First-principles data

La2Zn12Al5 (space group R-3m, #166)
functional: r2SCAN meta-GGA
elastic stiffness C11: 145 GPa
elastic stiffness C12: 55.1 GPa
elastic stiffness C13: 54.7 GPa
elastic stiffness C33: 140 GPa
elastic stiffness C44: 39.2 GPa
elastic stiffness C14: 4.3 GPa

LaRhPtP2 (space group P4/nmm, #129)
functional: r2SCAN meta-GGA
E_f: -1.18 eV atom⁻¹

Zr3Ni3Ga8 (space group C2/m, #12)
functional: r2SCAN meta-GGA
E_f: -0.50 eV atom⁻¹

Sr3EuN2Cl2 (space group Cm, #8)
functional: r2SCAN meta-GGA
μ_0M: 0.45 T

Ba3Pd2Zn9 (space group Immm, #71)
functional: r2SCAN meta-GGA
bare plasma frequency ω_pl: 3.58 eV
rms band velocity at the Fermi level: 5.08 ×10⁵ m/s
ρ_0λ product: 21.0 ×10⁻¹⁶ Ω m²
lowest Drude plasma frequency: 3.06 eV
largest principal value of ω_p: 4.24 eV
resistivity–mean free path product along the best axis: 15.8 ×10⁻¹⁶ Ω m²

ferric niobate (FeNbO4) (space group C2/m, #12)
functional: HSE06 hybrid DFT
theoretical smallest direct gap: 3.84 eV
experimental value: FeNbO4 (alloy, Pbcn): band gap = 2.08 eV (photoelectrochemical spectral response)

Y3Ag3TiSe8 (space group R-3m, #166)
functional: r²SCAN+rVV10
m*_DOS (electrons): 4.3 m_0
effective density of states at the conduction band edge at room temperature: 2.3e+20 cm^-3
energy separation between the two lowest conduction bands: 0.00 eV
m_h*: 0.57 m_0
DOS effective mass m*_DOS (holes): 2.7 m_0
300 K effective density of valence-band states N_V: 1.1e+20 cm^-3

CoInSb (space group F-43m, #216)
functional: r2SCAN meta-GGA
g(E_F): 0.58 per eV per atom